alpha-cristobalite SiO2 (space group P41212), (001) surface, 8.5 Å film; HSE06@PBE; theoretical energy band gap 5.7 eV; vs lab value: bulk SiO2 (hexagonal, P3121): band gap 8.9 eV (direct)
BaSrTi2O6 (space group #225); r2SCAN meta-GGA; theoretical energy band gap 2.3 eV; vs lab value: Ba0.5Sr0.5TiO3 (alloy, Pm-3m): optical gap 3.2 eV (film, spin-coated at 8000 rpm on Si(100), annealed 850 C, reflectance Tauc plot)
hexagonal GeO2, (0001) surface, 5.7 Å film; PBE0@PBE; theoretical energy band gap 4.4 eV; vs lab value: bulk GeO2 (hexagonal, quartz type, P3121): band gap 6.6 eV
SnZnTe2 (space group #160), two-dimensional structure, 2 layers; HSE06@PBE; theoretical energy band gap 0.9 eV
Na2BiSbO4 (space group C2), (100) surface, 14.7 Å film; HSE06 hybrid DFT; theoretical energy band gap 2.4 eV
WMoSe3Te (space group #10), two-dimensional structure, 1 layer; DFT-LDA; theoretical energy band gap 1.4 eV
Ge2STe (space group Pmn21); rev-vdW-DF2; theoretical energy band gap 0.4 eV
CuPt-ordered GaP0.5As0.5; HSE06@PBE; theoretical energy band gap 1.5 eV; vs lab value: GaP0.5As0.5 (alloy, F-43m): band gap 2.0 eV (300 K)
NaLiN2O6 (space group R-3); HSE06 hybrid DFT; theoretical energy band gap 5.0 eV
MoGeSi (space group #107); PBEsol+SOC; theoretical energy band gap 0.0 eV
ordered Zn0.75Cd0.25Te (space group #221); DFT (PBEsol); theoretical energy band gap 0.0 eV
M'-YTaO4 (space group P2/c), (010) surface, 5.5 Å film; DFT (PBE); theoretical energy band gap 4.7 eV; vs lab value: YTaO4 (P2/c): optical gap 5.1 eV (at an unstated temperature, from absorption and luminescence, on a powder)
HfSnTe2Se2, two-dimensional structure; HSE06 hybrid DFT; theoretical energy band gap 0.0 eV
TaHfCo3Ga (space group #187); r2SCAN meta-GGA; theoretical energy band gap 0.0 eV
GaAlPSb (space group #156), (11-20) surface, 6.2 Å film; HSE06 hybrid DFT; theoretical energy band gap 1.1 eV
ZnTe; HSE06 hybrid DFT; theoretical energy band gap 2.0 eV; vs lab value: band gap 2.25 eV (sphalerite, at Γ)
BiSbS3 (space group #160), two-dimensional structure, 2 layers; HSE06@PBE; theoretical energy band gap 1.1 eV
zinc-blende GaN (space group F-43m); revPBE; theoretical energy band gap 1.4 eV; vs lab value: band gap 3.3 eV (zincblende, 0 K, direct)
MoRh (space group #187); DFT (PBEsol); theoretical energy band gap 0.0 eV; vs lab value: MoRh (phase not stated): band gap 0 eV (a metal, no gap)
In3NP2 (space group #156); r2SCAN meta-GGA; theoretical energy band gap 0.0 eV
GaAl2PAs2 (space group #119); DFT (PBE); theoretical energy band gap 1.3 eV
CaCl2 (space group #225), (111) surface, 15.3 Å film; DFT (PBE); theoretical energy band gap 5.0 eV; vs lab value: bulk CaCl2 (Pnnm): band gap 10.5 eV (single crystal, XPS and quantum yield)
Sr4As2O (space group #139), (100) surface, 4.9 Å film; PBE+D4; theoretical energy band gap 0.8 eV
TlAlPAs (space group #6), (010) surface, 10.4 Å film; DFT (PBE); theoretical energy band gap 0.9 eV
SnGe7Se5Te3 (space group #6); DFT (PBE); theoretical energy band gap 0.4 eV
CuPt-type In0.5Al0.5P, (11-20) surface, 4.0 Å film; HSE06@PBE; theoretical energy band gap 2.7 eV; vs lab value: In0.5Al0.5P (alloy, F-43m): smallest direct gap 2.61 eV (film, 6e+17 carriers per cm³, p-type cladding layer in laser structure, photoreflectance)
Pt4Pd2Si3 (space group #38); r2SCAN meta-GGA; theoretical energy band gap 0.0 eV
GaAlO3 (space group #148), (0001) surface, 13.3 Å film; DFT-LDA; theoretical energy band gap 3.7 eV; vs lab value: GaAlO3 (alloy, R-3c): band gap 6.45 eV (film, XPS energy-loss onset)
NbC (space group #216), (110) surface, 10.3 Å film; revPBE; theoretical energy band gap 0.0 eV; vs lab value: bulk NbC (Fm-3m): band gap 0 eV (a metal, no gap)
monoclinic HfO2 (space group P21/c), (001) surface, 10.3 Å film; DFT (PBE); theoretical energy band gap 3.9 eV; vs lab value: bulk HfO2 (monoclinic, P21/c): band gap 5.7 eV
V2CAs (space group P63/mmc), (11-20) surface, 4.6 Å film; DFT (PBEsol); theoretical energy band gap 0.0 eV; vs lab value: bulk V2CAs (MAX phase, P63/mmc): band gap 0 eV (a metal, no gap)
4H-SnS2 (space group P63mc), sheet, 4 layers; HSE06+D3(BJ); theoretical energy band gap 2.1 eV; vs lab value: bulk SnS2 (4-layer polytype, P63mc): band gap 2.22 eV (optical absorption)